Simulation summary

AM05 run on titanium, thin film exposing the (0001) face, ~12 Å thick, outermost Ti replaced by Ta finished: electronic DOS in a window of about ±0.2 eV centered on the Fermi energy = 1.062 states/eV per atom
HSE06 run on tetragonal NaLuO2(001) surface (#141), 5.0 Å thin film finished: VBM depth below vacuum = 5.6 eV
PBE run on ScGaIn2O6 (R3) finished: formation energy per atom = -2.1 eV per atom
PBE run on ordered Cd0.5Zn0.5O, thin film exposing the (11-20) face, thickness ≈ 8 Å, indices referred to the ordered cell finished: electron affinity (EA) = 4.9 eV
LDA run on orthorhombic In3Al3AsSb5 (#25), Ge replacing In (Ge_In) (site 3 of 3), 1/6 substitution finished: calculated HOMO-LUMO gap = 0.000 eV
r2SCAN run on triclinic Ba3SrMo4O16 (#1), F replacing O (F_O) (site 16 of 16), 1/32 substitution (remark: doubtful) finished: largest local magnetic moment (spin contribution) = 0.405 μB
HSE06@PBE run on chalcopyrite silver gallium disulfide(110) surface, 4.0 Å thin film finished: electron affinity (EA) = 3.5 eV
HSEsol run on orthorhombic ditantalum pentoxide (#59) finished: calculated widest band gap in the vicinity of the Fermi level = 3.590 eV, calculated HOMO-LUMO gap = 3.590 eV; vs experimental value: Ta2O5 (phase not stated): band gap 4.0 eV
PBEsol run on monoclinic cadmium carbodiimide (#12) finished: cell volume per atom = 13 Å^3/atom; vs experimental value: CdCN2 (R-3m): volume 13.10 Å³/atom (diffraction)
PET-OMat-S (machine-learned potential) run on orthorhombic HfTa2C3(001) surface (#71), 14.4 Å thin film finished: specific surface energy = 3.3 J/m^2
PBE run on trigonal PtSeTe (#156), In replacing Pt (In_Pt), 1/9 substitution finished: cell length a = 3.961 Å, unit-cell edge length c = 5.413 Å, ⟨d⟩ from the doped site to its 6 NNs = 2.857 Å, change in average atomic volume = 3.753 %
PBE run on hexagonal ordered Hf0.75Zr0.25(11-20) surface (#187), 4.8 Å thin film finished: electronic DOS in a window of about ±0.2 eV centered on the Fermi energy = 1.240 states/eV per atom